Computed values

formula & space group & functional & result & measured \\
\hline
NiW$_{2}$Ti & P4/nmm, tetragonal & r2SCAN & volume 14.6 Å3/atom & - \\
BaIn2RuO6 & Pnma & r2SCAN & volume 13.7 Å3/atom & - \\
MnCo$_{3}$Se$_{4}$ & Pmn2$_{1}$, orthorhombic & r²SCAN+rVV10 & volume 21.8 Å3/atom & - \\
Pd5Te4 & Fm-3m & the learned potential PET-MAD, at its own relaxed structure and not DFT's & MLIP-relaxed volume 24.15 Å3/atom; E$_{f}$ (MLIP energies, MLIP-relaxed geometries) -0.281 eV/atom; energy relative to competing phases from a machine-learning potential at its own optimized geometries 118 meV atom⁻¹ & - \\
Zn2ZrS4 & Pnnm & r²SCAN+rVV10 & computed minimum direct energy gap 1.33 eV & - \\
(100)-oriented orthorhombic antiperovskite Ba$_{3}$SiO surface & - & r2SCAN & valence band maximum below the vacuum level 1.67 eV & - \\
BiCrVTi$_{5}$ & Pmm2, orthorhombic & PBEsol & total magnetic moment per atom 0.17 μB/atom & - \\
TbIrH3 & Cmcm & r2SCAN & volume 10.2 Å3/atom & - \\
Mn3ReN4 & I222 & r2SCAN & volume 12.0 Å3/atom & - \\
Mg2V3Mo6N12 & P-31m & PBEsol & ΔH$_{f}$ -0.84 eV/atom & - \\
Sr5Nb4O15 & P-3c1 & r²SCANh & computed bandgap 4.26 eV & optical gap = 4.04 eV (at an unstated temperature, from the onset of diffuse reflectance, on a powder) \\
Ti5Si2O & Pnma & r2SCAN & mass per unit volume 4.62 g cm⁻³; decomposition energy (negative if stable) 38 meV atom⁻¹; E$_{coh}$ per atom 5.68 eV/atom; DOS at the Fermi level 0.42 per eV per atom & - \\
Ru$_{2}$SnSe$_{4}$ & Fd-3m, cubic & r²SCAN+rVV10 & volume 22.1 Å3/atom & - \\
VFe & Pm-3m & r2SCAN & ΔH$_{f}$ -0.06 eV/atom & - \\
NiZnY$_{2}$Se$_{5}$ & Cmc2$_{1}$, orthorhombic & r²SCAN+rVV10 & computed bandgap 1.09 eV & - \\
Ti$_{2}$HfS$_{6}$ & P-31m, trigonal & HSE06 & computed bandgap 0.95 eV & - \\